monoclinic C1 Hf6 N3 (space group Pm), -1.5% biaxial strain in the (100) plane; DFT-r2SCAN; average DOS within approximately ±0.2 eV of the Fermi level: 0.379 states/eV per atom; average in-plane normal stress (+ tensile, − compressive): -8.267 GPa
PdNi (space group R-3m); BLYP; average DOS within approximately ±0.2 eV of the Fermi level: 1.532 states/eV per atom; average band velocity magnitude at EF: 2.944 10⁵ m/s; spin polarization ratio near the Fermi energy: -79.16 %; maximum spin magnetic moment on a single atom: 0.794 Bohr magnetons
orthorhombic Ta3 W2 (space group Fmmm), -2% uniaxial strain along [100]; DFT-r2SCAN; average DOS within approximately ±0.2 eV of the Fermi level: 0.828 states/eV per atom; strain-induced change in total energy: 5.537 meV/atom; applied uniaxial stress (σ > 0 for tension): -5.319 GPa
orthorhombic Ge1 Si1 Ta1 Ti1 (space group Pmmm), +2% biaxial strain in the (001) plane; DFT-r2SCAN; average DOS within approximately ±0.2 eV of the Fermi level: 0.439 states/eV per atom; strain-induced change in total energy: 7.525 meV/atom; average in-plane normal stress (+ tensile, − compressive): 3.794 GPa
TlInAsBr (space group Fmmm), -1.5% biaxial strain in the (001) plane; DFT-PBE; average DOS within approximately ±0.2 eV of the Fermi level: 0.171 states/eV per atom; strain-induced change in total energy: 2.127 meV/atom; average in-plane normal stress (+ tensile, − compressive): -0.720 GPa
β-Co; DFT-PBEsol; average DOS within approximately ±0.2 eV of the Fermi level: 1.142 states/eV per atom; average band velocity magnitude at EF: 3.741 10⁵ m/s; spin polarization ratio near the Fermi energy: -73.83 %; Voigt–Reuss–Hill shear modulus: 113.7 GPa; Hill-averaged Young's modulus: 294.1 GPa; C11: 326.0 GPa [expt.: Young's modulus 199.7 GPa (β (fcc), 298 K), C11 225 GPa (298 K); Co (P63/mmc): shear modulus 78 GPa]
orthorhombic Pt1 Ti1 (space group Pmma), on the lattice of TiAu; LAK; average DOS within approximately ±0.2 eV of the Fermi level: 1.043 states/eV per atom; average band velocity magnitude at EF: 2.702 10⁵ m/s
hcp Ru (space group P63/mmc), at 6 GPa; WC; average DOS within approximately ±0.2 eV of the Fermi level: 0.762 states/eV per atom; average band velocity magnitude at EF: 7.061 10⁵ m/s
trigonal Ge4 Pb1 Si3 (space group P3m1); GFN1-xTB (tight binding); average DOS within approximately ±0.2 eV of the Fermi level: 0.176 states/eV per atom; Voigt–Reuss–Hill shear modulus: 20.15 GPa; Hill-averaged Young's modulus: 54.35 GPa; C11: 84.02 GPa; C12: 51.09 GPa; C13: 40.99 GPa
trigonal C1 N1 Ta2 Ti4 (space group P-3m1); PBEsol+SOC; average DOS within approximately ±0.2 eV of the Fermi level: 1.026 states/eV per atom
trigonal Al1 B2 N4 Sc1 (space group P3m1); DFT (LDA); average DOS within approximately ±0.2 eV of the Fermi level: 0.440 states/eV per atom
cubic Bi1 Sb1 (space group F-43m); DFT-PBEsol; average DOS within approximately ±0.2 eV of the Fermi level: 0.511 states/eV per atom; relative total energy (R3m phase taken as zero): 331.4 meV/atom
monoclinic N2 Sr1 Zn2 (space group P2/m), +1.6% uniaxial strain along [100], other dimensions held; DFT-PBEsol; average DOS within approximately ±0.2 eV of the Fermi level: 0.208 states/eV per atom; strain-induced change in total energy: 1.239 meV/atom; applied uniaxial stress (σ > 0 for tension): 2.052 GPa
orthorhombic Hf1 Nb2 Si6 (space group C222); DFT-PBEsol; average DOS within approximately ±0.2 eV of the Fermi level: 0.229 states/eV per atom
Ti2TaMo3 (space group Cmmm), +2% biaxial strain in the (001) plane; vdW-DF-C09; average DOS within approximately ±0.2 eV of the Fermi level: 1.002 states/eV per atom
orthorhombic Al1 As1 In3 Sb3 (space group Pmmm); DFT-PBE; average DOS within approximately ±0.2 eV of the Fermi level: 0.513 states/eV per atom
trigonal Mo1 Re1 S2 Se2 (space group P3m1); DFT-r2SCAN; average DOS within approximately ±0.2 eV of the Fermi level: 0.467 states/eV per atom
trigonal B2 N1 Sb1 (space group P-3m1); rev-vdW-DF2; average DOS within approximately ±0.2 eV of the Fermi level: 0.288 states/eV per atom
tetragonal Al5 Co1 W2 (space group P4/mmm), +0.5% uniaxial strain along [100]; DFT-PBE; average DOS within approximately ±0.2 eV of the Fermi level: 0.408 states/eV per atom; spin polarization ratio near the Fermi energy: -55.55 %; maximum spin magnetic moment on a single atom: 1.304 Bohr magnetons
fcc Ag; DFT-PBE; average DOS within approximately ±0.2 eV of the Fermi level: 0.275 states/eV per atom; average band velocity magnitude at EF: 13.93 10⁵ m/s; Voigt–Reuss–Hill shear modulus: 27.18 GPa; Hill-averaged Young's modulus: 74.18 GPa; C11: 111.0 GPa; C12: 81.73 GPa [expt.: shear modulus 30.3 GPa (fcc), Young's modulus 82.7 GPa (isotropic), C11 124 GPa (single crystal, 300 K), C12 93.7 GPa (single crystal, 298 K)]
tetragonal Mo1 N2 Ti1 (space group P4/mmm); DFT-PBEsol; average DOS within approximately ±0.2 eV of the Fermi level: 0.571 states/eV per atom; average band velocity magnitude at EF: 5.614 10⁵ m/s
β1-Ni3Si; DFT-PBE (remark: doubtful); average DOS within approximately ±0.2 eV of the Fermi level: 0.458 states/eV per atom
Ge1 Pb1 S2 Se2, two-dimensional (2D) nanosheet; revPBE; average DOS within approximately ±0.2 eV of the Fermi level: 0.241 states/eV per atom
Ag2Te (space group F-43m), at 2 GPa; DFT-r2SCAN (remark: doubtful: the average over energy may be far from the value at the Fermi level itself, and can even change the other way); average DOS within approximately ±0.2 eV of the Fermi level: 0.038 states/eV per atom